Computed values

1. BaCuAu (P6_3/mmc): r²SCAN+rVV10 density ρ 8.50 g/cm3, signed distance to the hull of all other phases (positive above) 70 meV/atom, E_coh per atom 3.82 eV/atom, density of states at the Fermi level 0.36 per eV per atom
2. 4H-SiC, doped with 10^19.3 cm⁻³ Al, grown at 1900 °C with anion share 1: our DFT code (r²SCAN) log₁₀ of the free-hole density nh in cm⁻³ 18.54, base-10 logarithm of the compensating charge per cubic centimeter 13.35, supersaturation Δμ -0.936 eV
3. ordered Hf0.5Zr0.5O(0001) slab (P-6): r²SCAN surface energy 2.23 J m⁻²
4. La2Pd2In (P4/mbm), (201) surface: RPBE RPBE adsorption energy of N -0.63 eV
5. SrSnSe2 (Pmn2_1), hydrogen interstitial (H_i): the study of a defect (r²SCAN, against HSE06's band edges) ΔEf of the defect at midgap under optimal growth conditions for its formation 1.58 eV, formation energy of H_i⁺ at the VBM relative to H2 gas 1.21 eV
6. Cs2AgBiCl6 double perovskite (Fm-3m): DD-RSH-CAM with spin-orbit coupling calculated band gap Eg 3.49 eV; vs experiment: band gap = 2.77 eV (double perovskite)
7. PaON (P4/nmm): HSE06 calculated band gap Eg 2.91 eV
8. ZrPt5Al2 (P4/mmm): r²SCAN volume 15.3 Å3/atom
9. Na-doped SnO (10^16.3 cm⁻³) grown at 300 °C with an anion share of 1: VASP (PBEsol) log₁₀ of the free-hole density nh in cm⁻³ 19.35, supersaturation Δμ -0.189 eV
10. Si: silicon with 1 C, 1 O and 2 Si added, structure 3d2fd2: our DFT code (PBEsol) total energy change from the initial state -0.21 eV
11. ellisite (Tl3AsS3) (R3m): r²SCAN density ρ 6.72 g/cm3, signed distance to the hull of all other phases (positive above) 6 meV/atom, E_coh per atom 2.97 eV/atom; vs experiment: density = 7.18 g/cm³ (ellisite, calculated from X-ray cell)
12. AmO (P63mc): r²SCAN formation energy -2.83 eV/atom
13. Ca3Al2Si3O12 (Ia-3d), gap: HSE06, wavelength: 589, thickness: 500: r²SCAN+rVV10 with independent particles and HSE06's gap difference in optical absorption threshold between polarizations 0.00 eV, α(589 nm) 0.00 per μm, independent-particle electronic dielectric constant 2.93, Abbe coefficient 80.4
14. CdNiO3 (R-3): r²SCAN+U calculated smallest direct band-gap energy Eg,dir 1.47 eV
15. YPt(111) slab (Pm-3m): r²SCAN work function 3.20 eV
16. LiMg2TcH6 (R-3), spin-restricted: r²SCAN formation energy -0.35 eV/atom
17. Zn-doped GaAs (10^19.7 cm⁻³) grown at 1000 °C with an anion share of 0.65: VASP (PBEsol with hybrid band edges) log₁₀ of the free-hole density nh in cm⁻³ 19.70, acceptor ionization energy EA 0.0223 eV, log10 of the solubility limit in cm⁻³ 20.52, supersaturation Δμ -0.366 eV
18. AlN: AlN with 2 C and 1 H added, structure e828e7: r²SCAN total energy change from the initial state -4.99 eV
19. fourfold vacancy beside Mg in polar HfO2 at Δμ(O) = −3 eV: our DFT code (r²SCAN, Freysoldt) thermal trap depth of the first electron 1.71 eV, relaxation energy E_rel of the first electron 1.12 eV, BE 1.21 eV
20. NaAlSe2 (I4/mcm): r²SCAN volume 23.1 Å3/atom; vs experiment: NaAlSe2 (C2/c): volume = 24.88 Å³/atom (diffraction)
21. silver plumbite (Ag2PbO2) (C2/c): HSE06 calculated band gap Eg 2.25 eV
22. Ti3Cd2 (P-3m1): r²SCAN (remark: the magnetic order is undecided) net magnetic moment μ 0.00 μ_B/atom
23. CdThF6 (P-6m2): r²SCAN calculated smallest direct band-gap energy Eg,dir 5.27 eV
24. 400 °C-annealed InAs with a GaAs content of 47% and zinc doping of 10^19.3 cm⁻³ (growth conditions: 500 °C, anion share 0.9, 10^−1 bar hydrogen): VASP (PBEsol with hybrid band edges) log₁₀ of the free-hole density nh in cm⁻³ 19.26, acceptor ionization energy EA 0.0190 eV, base-10 logarithm of the compensating charge per cubic centimeter 17.88, log10 of the solubility limit in cm⁻³ 19.19, supersaturation Δμ 0.0302 eV
25. Ba4BiAs (P4/nmm): PBE density ρ 5.47 g/cm3, signed distance to the hull of all other phases (positive above) 54 meV/atom, E_coh per atom 3.00 eV/atom, density of states at the Fermi level 0.58 per eV per atom
26. lithium oxychloride (Li3OCl) (Pm-3m): evGW0 calculated band gap Eg 8.24 eV
27. Ti2CdN (P6_3/mmc): r²SCAN density ρ 6.47 g/cm3, signed distance to the hull of all other phases (positive above) -16 meV/atom, E_coh per atom 4.92 eV/atom, density of states at the Fermi level 0.48 per eV per atom
28. CaYTi4Si2 (Amm2): r²SCAN volume 20.2 Å3/atom
29. Na-doped CuI (10^18 cm⁻³) grown at 250 °C with an anion share of 0.9: VASP (PBEsol with hybrid band edges) log₁₀ of the free-hole density nh in cm⁻³ 19.05, acceptor ionization energy EA 0.150 eV, base-10 logarithm of the compensating charge per cubic centimeter 16.93, log10 of the solubility limit in cm⁻³ 16.32, supersaturation Δμ 0.175 eV
30. La2ZnNiO6 (R-3): r²SCAN+U volume 11.5 Å3/atom
31. BaBe2O3 (R3): r²SCAN+rVV10 density ρ 4.61 g/cm3, E_coh per atom 6.05 eV/atom
32. Pd8H (F-43m): r²SCAN formation energy -0.01 eV/atom